DFT results

## WO2 (P63/mmc), sheet, 3 layers
PBE results
theoretical direct gap Eg,dir: 1.670 eV

## Mg3STe2 (No. 164), (11-20) surface, 10.0 Å thin film
HSE06 results
theoretical direct gap Eg,dir: 1.198 eV

## ordered PbS0.5Se0.5 (No. 166), (11-20) surface, 8.6 Å thin film
revPBE results
theoretical direct gap Eg,dir: 1.417 eV
experiment: bulk PbS0.5Se0.5 (alloy, Fm-3m): band gap = 0.33 eV (300 K)

## SnGeBi4Te8 (C2/m)
LDA results
theoretical direct gap Eg,dir: 0.493 eV